Computed values

CdI2-type PdTe2 by PBEsol with spin–orbit coupling -> ħΩ_p 5.3 eV, rms electron speed at EF 0.71 ×10⁶ m/s, logarithmic average phonon frequency ω_log 11 meV, Allen–Dynes root-mean-square phonon frequency ω2 12 meV, λ⟨ω²⟩ 82 meV², phonon energy at which the cumulative electron-phonon coupling λ(ω) reaches half its total 11 meV [lab value: plasma energy 4.5 eV (roughly, in the basal plane, at a low temperature, from the optical conductivity's spectral weight, on a single crystal)]
orthorhombic Zn3Y (space group Pnma, orthorhombic) by r2SCAN -> ħΩ_p 3.8 eV, rms electron speed at EF 0.49 ×10⁶ m/s, sum of the spin-up and spin-down DOS at the Fermi energy 0.41 per eV per atom, electron–phonon coupling constant λ 0.42, electron-phonon coupling parameter for transport 0.43, phonon energy ħω where cumulative λtr(ω) reaches λtr/2 13 meV
half-Heusler RuHfSb by r2SCAN -> ħΩ_p 4.2 eV, rms electron speed at EF 0.36 ×10⁶ m/s, sum of the spin-up and spin-down DOS at the Fermi energy 1.06 per eV per atom, electron–phonon coupling constant λ 0.71, electron-phonon coupling parameter for transport 0.74, phonon energy ħω where cumulative λtr(ω) reaches λtr/2 16 meV
cubic ordered W0.75Mo0.25 (space group Fm-3m, cubic) by PBEsol with spin–orbit coupling -> ħΩ_p 6.8 eV, rms electron speed at EF 0.82 ×10⁶ m/s, sum of the spin-up and spin-down DOS at the Fermi energy 0.41 per eV per atom, electron–phonon coupling constant λ 0.28, electron-phonon coupling parameter for transport 0.27, phonon energy ħω where cumulative λtr(ω) reaches λtr/2 21 meV
FeCo4Ni4 (space group I4/mmm) by PBEsol -> majority-spin plasma energy 5.2 eV, majority-spin density of states at the Fermi level 0.16 per eV per atom, electron-phonon coupling strength in the majority-spin channel 0.065, transport e-ph coupling strength of majority-spin electrons 0.061, plasma frequency of the minority-spin carriers 2.5 eV, minority-spin DOS at EF 0.70 per eV per atom
orthorhombic AlCu6Ge (space group Pmm2, orthorhombic) by r2SCAN -> ħΩ_p 7.3 eV, rms electron speed at EF 0.95 ×10⁶ m/s, sum of the spin-up and spin-down DOS at the Fermi energy 0.28 per eV per atom, electron–phonon coupling constant λ 0.29, electron-phonon coupling parameter for transport 0.30, phonon energy ħω where cumulative λtr(ω) reaches λtr/2 16 meV
rhombohedral NbZr3C2N2 (space group R-3m, rhombohedral) by r2SCAN -> ħΩ_p 6.2 eV, rms electron speed at EF 0.77 ×10⁶ m/s, logarithmic average phonon frequency ω_log 31 meV, Allen–Dynes root-mean-square phonon frequency ω2 41 meV, λ⟨ω²⟩ 1200 meV², phonon energy at which the cumulative electron-phonon coupling λ(ω) reaches half its total 26 meV
hexagonal Zn5Nd (space group P6/mmm, hexagonal) by r2SCAN -> ħΩ_p 4.6 eV, rms electron speed at EF 0.66 ×10⁶ m/s, logarithmic average phonon frequency ω_log 11 meV, Allen–Dynes root-mean-square phonon frequency ω2 13 meV, λ⟨ω²⟩ 86 meV², phonon energy at which the cumulative electron-phonon coupling λ(ω) reaches half its total 11 meV
cubic SnV6Sb (space group Pm-3, cubic) by r2SCAN -> ħΩ_p 3.0 eV, rms electron speed at EF 0.24 ×10⁶ m/s, sum of the spin-up and spin-down DOS at the Fermi energy 0.92 per eV per atom, electron–phonon coupling constant λ 1.02, electron-phonon coupling parameter for transport 0.93, phonon energy ħω where cumulative λtr(ω) reaches λtr/2 26 meV
CrB-type NbB by r2SCAN -> ħΩ_p 4.9 eV, rms electron speed at EF 0.68 ×10⁶ m/s, logarithmic average phonon frequency ω_log 35 meV, Allen–Dynes root-mean-square phonon frequency ω2 43 meV, λ⟨ω²⟩ 480 meV², phonon energy at which the cumulative electron-phonon coupling λ(ω) reaches half its total 30 meV
cubic perovskite FeSrO3 by PBEsol -> majority-spin plasma energy 3.6 eV, majority-spin density of states at the Fermi level 0.077 per eV per atom, electron-phonon coupling strength in the majority-spin channel 0.42, transport e-ph coupling strength of majority-spin electrons 0.60, plasma frequency of the minority-spin carriers 2.6 eV, minority-spin DOS at EF 0.15 per eV per atom
CaF2-type NiSi2 by r2SCAN -> ħΩ_p 5.4 eV, rms electron speed at EF 0.73 ×10⁶ m/s, logarithmic average phonon frequency ω_log 20 meV, Allen–Dynes root-mean-square phonon frequency ω2 28 meV, λ⟨ω²⟩ 210 meV², phonon energy at which the cumulative electron-phonon coupling λ(ω) reaches half its total 20 meV [lab value: plasma energy 4.6 eV (Drude fit to optical constants)]
hexagonal In4Pt4Dy (space group P6_3/mmc, hexagonal) by r2SCAN -> plasma frequency along the a axis 5.9 eV, plasma frequency ωp along c 2.9 eV
Ba2Mg16Al (space group R3m) by r2SCAN -> plasma frequency along the a axis 2.8 eV, plasma frequency ωp along c 3.0 eV
hexagonal GaRhTh (space group P-62m, hexagonal) by r2SCAN -> plasma frequency along the a axis 3.0 eV, plasma frequency ωp along c 3.9 eV
BiPtSe (space group P213) by PBEsol with spin–orbit coupling -> ħΩ_p 3.3 eV, rms electron speed at EF 0.44 ×10⁶ m/s, sum of the spin-up and spin-down DOS at the Fermi energy 0.50 per eV per atom, electron–phonon coupling constant λ 0.52, electron-phonon coupling parameter for transport 0.50, phonon energy ħω where cumulative λtr(ω) reaches λtr/2 8.7 meV
Pt5Se4 (space group P21/c) by PBEsol -> ħΩ_p 3.4 eV, rms electron speed at EF 0.49 ×10⁶ m/s, sum of the spin-up and spin-down DOS at the Fermi energy 0.33 per eV per atom, electron–phonon coupling constant λ 0.23, electron-phonon coupling parameter for transport 0.23, phonon energy ħω where cumulative λtr(ω) reaches λtr/2 14 meV
δ-Ni2Al3 (space group P-3m1) by r2SCAN -> ħΩ_p 5.4 eV, rms electron speed at EF 0.79 ×10⁶ m/s, sum of the spin-up and spin-down DOS at the Fermi energy 0.24 per eV per atom, electron–phonon coupling constant λ 0.13, electron-phonon coupling parameter for transport 0.14, phonon energy ħω where cumulative λtr(ω) reaches λtr/2 28 meV
CaPt3P (space group P4/nmm) by r2SCAN -> plasma frequency along the a axis 3.4 eV, plasma frequency ωp along c 4.3 eV
hexagonal Ir3ZrCa2 (space group P6_3/mmc, hexagonal) by PBEsol with spin–orbit coupling -> ħΩ_p 2.6 eV, rms electron speed at EF 0.24 ×10⁶ m/s, logarithmic average phonon frequency ω_log 9.0 meV, Allen–Dynes root-mean-square phonon frequency ω2 11 meV, λ⟨ω²⟩ 160 meV², phonon energy at which the cumulative electron-phonon coupling λ(ω) reaches half its total 7.8 meV
half-Heusler PtMgSb by PBEsol with spin–orbit coupling -> ħΩ_p 5.7 eV, rms electron speed at EF 0.80 ×10⁶ m/s, logarithmic average phonon frequency ω_log 12 meV, Allen–Dynes root-mean-square phonon frequency ω2 16 meV, λ⟨ω²⟩ 89 meV², phonon energy at which the cumulative electron-phonon coupling λ(ω) reaches half its total 11 meV
orthorhombic TaTe3 (space group Cmcm, orthorhombic) by PBEsol with spin–orbit coupling -> ħΩ_p 2.9 eV, rms electron speed at EF 0.44 ×10⁶ m/s, sum of the spin-up and spin-down DOS at the Fermi energy 0.43 per eV per atom, electron–phonon coupling constant λ 0.39, electron-phonon coupling parameter for transport 0.38, phonon energy ħω where cumulative λtr(ω) reaches λtr/2 12 meV
tetragonal MoSc (space group P4/nmm, tetragonal) by r2SCAN -> plasma frequency along the a axis 4.3 eV, plasma frequency ωp along c 2.6 eV
hexagonal AlCuYb (space group P-62m, hexagonal) by r2SCAN -> plasma frequency along the a axis 3.2 eV, plasma frequency ωp along c 4.2 eV